Calculated properties

* BaMgS2O8 (No. 148): r2SCAN cell parameter a 4.903 angstrom, unit cell dimension c 21.96 angstrom, calculated density 3.854 g/cc, mean nearest-neighbor separation 1.645 angstrom, shortest Ba–neighbor distance in the first coordination shell 2.873 angstrom, largest Ba–ligand distance in the first coordination shell 3.052 angstrom
* Co2C (Pnnm), +2.4% uniaxial strain along [100]: r2SCAN cell parameter a 4.423 angstrom, cell parameter along the b axis 4.277 angstrom, unit cell dimension c 2.835 angstrom, calculated density 8.041 g/cc, mean nearest-neighbor separation 1.881 angstrom, shortest C–neighbor distance in the first coordination shell 1.881 angstrom [observed: Co2C (Pnnm): a = 4.371, b = 4.447, c = 2.897 Å (diffraction, on the paper's own axes); unstrained Co2C (Pnnm): density = 7.67 g/cm³ (X-ray density)]